DFT results

At the PBE+D3 level, tetragonal TlInSe2 (space group I4/mcm, No. 140) shows an isotropic shear modulus of 15.1 GPa, an orientation-averaged Young's modulus of 38.6 GPa, an effective isotropic Poisson ratio of 0.278, a C11 of 45.4 GPa, a C12 of 17.2 GPa and a C13 of 16.3 GPa. Experimentally, TlInSe2 (I4/mcm) has a C11 of 42.11 GPa (single crystal, ultrasonic pulse-echo overlap), a C12 of 12.59 GPa (single crystal, ultrasonic pulse-echo overlap) and a C13 of 8.93 GPa (single crystal, ultrasonic pulse-echo overlap). At the r²SCAN level, tetragonal Ba1 Mn2 P2 (space group I4/mmm, No. 139) shows an isotropic shear modulus of 36.2 GPa, an orientation-averaged Young's modulus of 88.9 GPa, an effective isotropic Poisson ratio of 0.229, a C11 of 126 GPa, a C12 of 14.1 GPa and a C13 of 30.8 GPa. According to PBE0, orthorhombic Nd1 O3 Sc1 (space group Pnma, No. 62) has an isotropic shear modulus of 89.9 GPa, an orientation-averaged Young's modulus of 230 GPa, an effective isotropic Poisson ratio of 0.280, a C11 of 294 GPa, a C12 of 117 GPa and a C13 of 128 GPa. According to vdW-DF-cx, cubic Hg1 Te1 (space group F-43m, No. 216) has an isotropic shear modulus of 12.2 GPa, an orientation-averaged Young's modulus of 33.3 GPa, an effective isotropic Poisson ratio of 0.362, a C11 of 49.1 GPa, a C12 of 35.9 GPa and a C13 of 35.9 GPa. Measurements on it find a shear modulus of 14.7 GPa, a Young's modulus of 39.4 GPa (290 K, Hill average from single-crystal stiffnesses), a Poisson's ratio of 0.344 (isotropic average of measured elastic constants), a C11 of 54.8 GPa (zincblende, 290 K) and a C12 of 38.1 GPa (zincblende, 290 K). According to HSEsol, rock-salt YbS (space group Fm-3m) has an isotropic shear modulus of 48.4 GPa, an orientation-averaged Young's modulus of 115 GPa, an effective isotropic Poisson ratio of 0.191, a C11 of 157 GPa, a C12 of 15.0 GPa and a C13 of 15.0 GPa. According to vdW-DF3-opt2, filled skutterudite CeFe4P12 has an isotropic shear modulus of 137 GPa, an orientation-averaged Young's modulus of 321 GPa, an effective isotropic Poisson ratio of 0.174, a C11 of 362 GPa, a C12 of 65.4 GPa and a C13 of 65.4 GPa. At the LAK level, rock-salt CsH (space group Fm-3m) shows an isotropic shear modulus of 7.01 GPa, an orientation-averaged Young's modulus of 17.5 GPa, an effective isotropic Poisson ratio of 0.245, a C11 of 28.2 GPa, a C12 of 3.0 GPa and a C13 of 3.0 GPa. According to r²SCAN0, TbB4 (space group P4/mbm) has an isotropic shear modulus of 158 GPa, an orientation-averaged Young's modulus of 371 GPa, an effective isotropic Poisson ratio of 0.177, a C11 of 488 GPa, a C12 of 73.4 GPa and a C13 of 32.0 GPa. According to PBE0, tetragonal WB has an isotropic shear modulus of 237 GPa, an orientation-averaged Young's modulus of 587 GPa, an effective isotropic Poisson ratio of 0.239, a C11 of 630 GPa, a C12 of 250 GPa and a C13 of 238 GPa. As measured, WB (β, orthorhombic Bf CrB-type, Cmcm) has a Young's modulus of 608 GPa. According to vdW-DF-cx, Ni has an isotropic shear modulus of 106 GPa, an orientation-averaged Young's modulus of 273 GPa, an effective isotropic Poisson ratio of 0.293, a C11 of 307 GPa, a C12 of 176 GPa and a C13 of 176 GPa. When it is measured, the shear modulus is 79 GPa (soft-annealed), the Young's modulus is 200 GPa (annealed), the Poisson's ratio is 0.31 (293 K), the C11 is 250 GPa (rounded values) and the C12 is 147.3 GPa (cubic, single crystal, 298 K). According to BEEF-vdW, A15 Cr3Si has an isotropic shear modulus of 155 GPa, an orientation-averaged Young's modulus of 385 GPa, an effective isotropic Poisson ratio of 0.239, a C11 of 484 GPa, a C12 of 127 GPa and a C13 of 127 GPa. When Cr3Si (Pm-3n) is measured, the shear modulus is 137 GPa, the Young's modulus is 342 GPa (single crystal, Voigt-Reuss mean of ultrasonic elastic constants), the Poisson's ratio is 0.286, the C11 is 415.5 GPa (single crystal, ultrasonic wave speeds) and the C12 is 98.7 GPa. According to r²SCAN, Ca2CuO3 (space group Immm) has an isotropic shear modulus of 71.0 GPa, an orientation-averaged Young's modulus of 179 GPa, an effective isotropic Poisson ratio of 0.262, a C11 of 192 GPa, a C12 of 38.8 GPa and a C13 of 49.6 GPa.